Within SevenNet-l3i5 (machine-learned potential), orthorhombic Ag$_{2}$CdGeS$_{2}$Se$_{2}$ (Fmm2) (remark: without LO-TO splitting) is found to have a top optical phonon of 320 cm-1.
tetragonal LiAsN$_{2}$ (I-42d) was studied in PET-MAD-S 1.6 (machine-learned potential) (remark: without LO-TO splitting), where its top optical phonon equals 841 cm-1.
Within DFT (PBEsol), monoclinic SiGe (C2/m) (remark: without LO-TO splitting) is found to have a top optical phonon of 481 cm-1. As measured, Si0.5Ge0.5 (diamond-type random alloy, Fd-3m) has a highest zone-centre phonon of 490 cm⁻¹ (film, 300 K, Raman scattering).
monoclinic CsRbH$_{4}$N$_{2}$ (Pm) ((001) plane strained biaxially by +3%, remaining dimensions unchanged) was studied in DFT (PBEsol) (remark: without LO-TO splitting), where its top optical phonon equals 3353 cm-1.
Within DFT (PBEsol), rhombohedral Ga$_{3}$AlP$_{2}$As$_{2}$ (R3m) ((11-20) plane strained biaxially by +3%, remaining dimensions unchanged) (remark: without LO-TO splitting) is found to have a top optical phonon of 397 cm-1.
Within PET-OMat-S (machine-learned potential), MnSn (P213) (remark: without LO-TO splitting) is found to have a top optical phonon of 214 cm-1.
Within r2SCAN meta-GGA, cubic Laves phase TiCr$_{2}$ (remark: without LO-TO splitting) is found to have a top optical phonon of 411 cm-1.
tetragonal LuCo$_{2}$Ge$_{2}$ (I4/mmm) (+3% uniaxial deformation along [001], cell otherwise fixed) was studied in HISS (remark: without LO-TO splitting), where its top optical phonon equals 327 cm-1.